Sn3Rh5 (space group Pbam) | DFT-r2SCAN | calculated band gap including spin-orbit coupling: 0.00 eV
ZnCuPtHf (space group F-43m) | DFT-r2SCAN | calculated band gap including spin-orbit coupling: 0.00 eV
SrZrPd2Sb2 (space group P-3m1) | DFT-r2SCAN | calculated band gap including spin-orbit coupling: 0.00 eV
BiBa2GeS5 (space group Cmc2_1) | DFT-HSE06 | calculated band gap including spin-orbit coupling: 0.00 eV
Sn2V4Nb3 (space group P-3m1) | DFT-r2SCAN | calculated band gap including spin-orbit coupling: 0.00 eV
GaIr2Ni6 (space group P-1) | DFT-r2SCAN | calculated band gap including spin-orbit coupling: 0.00 eV
RhBiS2 (space group P3m1) | DFT-HSE06 | calculated band gap including spin-orbit coupling: 0.00 eV
AgTi3Te6 (space group R-3) | r2SCAN+rVV10 | calculated band gap including spin-orbit coupling: 0.00 eV
Pt7RhNi4 (space group P-1) | DFT-r2SCAN | calculated band gap including spin-orbit coupling: 0.00 eV
NiSc5Te2 (space group Pbam) | DFT-r2SCAN | calculated band gap including spin-orbit coupling: 0.00 eV
Pa4RaO10 (space group I4/mmm) | DFT-r2SCAN | calculated band gap including spin-orbit coupling: 0.00 eV
Pd5IrZr6 (space group Immm) | DFT-r2SCAN | calculated band gap including spin-orbit coupling: 0.00 eV
4Hc-TaSe2 (space group P6_3mc) | r2SCAN+rVV10 | calculated band gap including spin-orbit coupling: 0.00 eV; vs measured: TaSe2 (P63/mmc): band gap = 0 eV (a metal, no gap)
Sr2AuSn (space group P4/mmm) | DFT-r2SCAN | calculated band gap including spin-orbit coupling: 0.00 eV
BaRuInP (space group P4/nmm) | DFT-HSE06 | calculated band gap including spin-orbit coupling: 0.00 eV
PdCuTlF5 (space group Imma) | DFT-r2SCAN | calculated band gap including spin-orbit coupling: 0.00 eV